With HSE06 hybrid DFT, we obtain for monoclinic HfO2 (space group No. 14) a computed lowest direct bandgap of 5.655 eV. As measured, it has a smallest direct gap of 5.61 eV (monoclinic, powder, 300 K, diffuse reflectance).
Calculations on a neutral As-on-P antisite (AsP) in Al4AsP3 (space group No. 215) (pure-element reservoirs, 32-atom supercell) with r2SCAN meta-GGA (remark: doubtful: it includes the strain energy of another functional's geometry) yield a defect formation enthalpy ΔHf of 0.2 eV.
With HSE06 hybrid DFT, we obtain for the (100) face of yttrium scandium nitride YSc4N5 (space group No. 12) (t_film = 4.7 Å) a computed VBM–CBM gap of 0.0 eV.
Calculations on Zn2STe(11-20) surface (space group No. 160) (t_film = 4.1 Å) with PBE+D3 yield an EA of 2.6 eV.
Calculations on the (100) surface of TiBrCl (space group P4/nmm) (4.6 Å film) with DFT (PBE) yield a ⟨dNN⟩ of 2.572 Å, a film thickness (nucleus to nucleus) of 2.808 Å and a smallest interatomic separation of 2.525 Å.
With r2SCAN+D3(BJ), we obtain for Cl substituting for S (site 2 of 4) in W3MoS8 (space group P-6m2) (1 in 24) (remark: doubtful) a computed largest energy gap near the Fermi level of 0.629 eV. When Mo0.25W0.75S2 (alloy, P63/mmc) is measured, the band gap is 2.27 eV (1 layer, 300 K, scanning tunnelling spectroscopy).
Calculations on Li2GeO3(100) surface (space group No. 36) (t_film = 9.7 Å) with HSE06@PBE yield a computed lowest direct bandgap of 5.670 eV. When bulk Li2GeO3 (Cmc21) is measured, the optical gap is 6.0 eV.
With r2SCAN meta-GGA, we obtain for In-site Hf (HfIn) in indium gallium phosphide In2Ga5P7 (space group No. 44) (1-in-4 replacement) (remark: doubtful: it includes the strain energy of another functional's geometry) an energy of substitution of 0.2 eV.
Calculations on a (110)-oriented film of RuRhAl2 intermetallic (~10 Å thick, outermost Al replaced by Ge) with PW91 yield a computed VBM–CBM gap of 0.0 eV.
With DFT (PBEsol), we obtain for the (100) face of Ba4Sr intermetallic (space group No. 87) (t_film = 10.8 Å) a ⟨dNN⟩ of 4.140 Å, a film thickness (nucleus to nucleus) of 9.658 Å and a smallest interatomic separation of 4.065 Å.
With r2SCAN meta-GGA, we obtain for 4H-ZnSe a cell volume per atom of 23 Å3/atom. Experiment gives ZnSe (F-43m) a volume of 22.76 Å³/atom (diffraction).
With DFT (PBEsol), we obtain for the (010) surface of Y2Al3SnSi (space group Cm) (10.3 Å film) an average DOS within approximately ±0.2 eV of the Fermi level of 0.484 states/eV per atom.
Calculations on Se-site Te (TeSe) in Sn2S3Se (space group No. 46) (1-in-4 replacement) with PET-OMat-S (machine-learned potential) yield an energy of substitution of 0.6 eV.
With DFT (PBEsol), we obtain for Ge2Sb2Te5(010) surface (space group No. 8) (t_film = 12.0 Å) an E_surf of 0.2 J/m².
With r2SCAN meta-GGA, we obtain for In-site Ge (GeIn) in indium gallium antimonide InGa3Sb4 (space group No. 215) (1-in-4 replacement) an a-axis lattice constant of 6.236 Å, an average nearest-neighbor distance at the 4-coordinate dopant site of 2.707 Å and a change in cell volume per atom of -0.336 %.
With RPBE, we obtain for the (010) surface of CdCoF4 (space group Cmmm) (6.9 Å film) a maximum local spin moment of 2.722 Bohr magnetons.